r2SCAN gives Ru7Zr4Ge6 (Im-3m, No. 229) a ΔE_f of -0.69 eV atom⁻¹.
r2SCAN predicts that BaAu4Sn12 (Im-3) has a ΔE_f of -0.23 eV atom⁻¹.
r2SCAN gives Ho4Au16H (P4/m) (no spin) a ΔE_f of -0.58 eV atom⁻¹.
r2SCAN gives spinel In2MgO4 a ΔE_f of -2.14 eV atom⁻¹.
r2SCAN predicts that NiY15Ge16O56 (Cm, No. 8) has a ΔE_f of -2.75 eV atom⁻¹.
As measured, Yb5Si3 (P63/mcm) has a formation enthalpy of -386.4 kJ/mol (298 K, Knudsen effusion mass spectrometry and weight loss). r2SCAN predicts that Yb5Si3 (I4/mcm, No. 140) has a ΔE_f of -0.66 eV atom⁻¹.
r2SCAN predicts that CdMg7Ag24F48 (P-1, No. 2) has a ΔE_f of -1.94 eV atom⁻¹.
r2SCAN gives Ag4Sr3Ba (Pm, No. 6) a ΔE_f of -0.28 eV atom⁻¹.
r2SCAN gives TaNiB (Cmcm) a ΔE_f of -0.64 eV atom⁻¹.
r2SCAN predicts that Ca2PdO3 (Immm) has a ΔE_f of -2.34 eV atom⁻¹.
r2SCAN predicts that CeCs2O3 (Cmc2_1, No. 36) has a ΔE_f of -2.52 eV atom⁻¹.
r2SCAN+rVV10 predicts that Bi2ZnCa2 (Cmc2_1, No. 36) has a ΔE_f of -0.79 eV atom⁻¹.
r2SCAN gives Ga2Nd2Se (R-3m, No. 166) a ΔE_f of -1.39 eV atom⁻¹.
r2SCAN gives Pt2Pd2Ca2P3 (I-4m2, No. 119) a ΔE_f of -1.06 eV atom⁻¹.
r2SCAN predicts that PrCu4Al (P-6m2) has a ΔE_f of -0.22 eV atom⁻¹.
Experimentally, TiO2 (phase not stated) has a formation enthalpy of -944.7 kJ/mol (298 K). r2SCAN+rVV10 gives TiO2-B a ΔE_f of -3.37 eV atom⁻¹.
r2SCAN gives Au5Pd5Mn2 (C2/m, No. 12) a ΔE_f of -0.29 eV atom⁻¹.
r2SCANh predicts that Sn7AlO16 (Immm, No. 71) has a ΔE_f of -1.90 eV atom⁻¹.
r2SCAN gives NaHf3N4 (P63/mmc) a ΔE_f of -1.70 eV atom⁻¹.
r2SCAN predicts that Pt12Ni4Si16B (Pm, No. 6) (spin polarisation off) has a ΔE_f of -0.50 eV atom⁻¹.
r2SCAN gives Y2SeS (R3m, No. 160) a ΔE_f of -2.06 eV atom⁻¹.
r2SCAN gives AcB6 (Pm-3m, No. 221) a ΔE_f of -0.61 eV atom⁻¹.
In experiments on SnS (herzenbergite, Pnma), the formation enthalpy is -24 kcal/mol. r2SCAN+rVV10 gives β-SnS a ΔE_f of -0.51 eV atom⁻¹.
r2SCAN gives EuMgPd (Pnma) a ΔE_f of -0.60 eV atom⁻¹.
r2SCAN gives RhTa2H2 (I4/mmm, No. 139) a ΔE_f of -0.33 eV atom⁻¹.
PBE0 predicts that Hf8Zn7HgF48 (R-3, No. 148) has a ΔE_f of -3.38 eV atom⁻¹.
r2SCAN gives Sr7Zr(BO3)6 (R-3) a ΔE_f of -3.12 eV atom⁻¹.
r2SCAN+rVV10 gives Ce4Ge2Bi (I-42d) a ΔE_f of -0.89 eV atom⁻¹.
r2SCAN gives KSi3As3 (Pbam, No. 55) a ΔE_f of -0.34 eV atom⁻¹.
r2SCAN gives ReCd15O8Te8 (C2, No. 5) a ΔE_f of -0.68 eV atom⁻¹.
r2SCAN gives Zn3NiSn4P16O48 (P1) a ΔE_f of -2.12 eV atom⁻¹.
LDA gives InRhEr (P-62m, No. 189) a ΔE_f of -0.79 eV atom⁻¹.